compound & space group & case & functional & remark & average volume per atom [Å³ per atom] & lab value \\
\hline
trigonal TaBiCs$_{4}$F$_{12}$ & #164 & - & GGA-PBEsol & - & 21.6 & - \\
rhombohedral V$_{2}$Ti$_{4}$ZrN$_{7}$ & #160 & +2% biaxial strain in the (0001) plane & GGA-PBE & - & 9.9 & - \\
hexagonal PtNi & #187 & +3.6% uniaxial strain along [0001] & vdW-DF-C09 & - & 13.4 & - \\
alpha-quartz SiO2 & P3221 & -1% biaxial strain in the (0001) plane & GGA-PBE & - & 13.2 & unstrained SiO2 (P3221): volume = 12.56 Å³/atom (diffraction) \\
trigonal PbSiCO & #156 & - & GGA-PBEsol & - & 17.2 & - \\
LaLuAl2O6 & I-42m & -2% biaxial strain in the (001) plane & GGA-PBEsol & - & 10.0 & - \\
SrAg2As2 & P4/nmm & - & GGA-PBEsol & - & 21.5 & - \\
SiGe & P-6m2 & +1.6% biaxial strain in the (0001) plane & GFN1-xTB (tight binding) & - & 23.7 & - \\
trigonal EuCd$_{2}$As$_{2}$ & P-3m1 & - & GGA-PBE & - & 25.5 & - \\
monoclinic NiCoGeSi & #6 & -1% uniaxial strain along [001] & GGA-PBE & - & 12.8 & - \\
Fe3Al & Fm-3m & at 2.5 GPa & GGA-PBEsol & - & 11.2 & - \\
tetragonal ZnCuO$_{2}$ & #123 & - & GGA-PBE & - & 9.9 & - \\
tetragonal HgInNaK & #129 & - & r²SCAN & - & 31.0 & - \\
RbC8 & P6/mmm & -3% biaxial strain in the (0001) plane & GGA-PBEsol & doubtful: it relaxed to a cell whose proportions differ from the given one's by over 8% & 12.8 & - \\
face-centered cubic nickel & - & - & DFT-LDA & - & 10.1 & volume = 10.94 Å³/atom (diffraction) \\
monoclinic ordered Si$_{2.5}$Ge$_{0.5}$N$_{4}$ & #9 & - & PET-OMAD-S (machine-learned potential) & - & 10.8 & - \\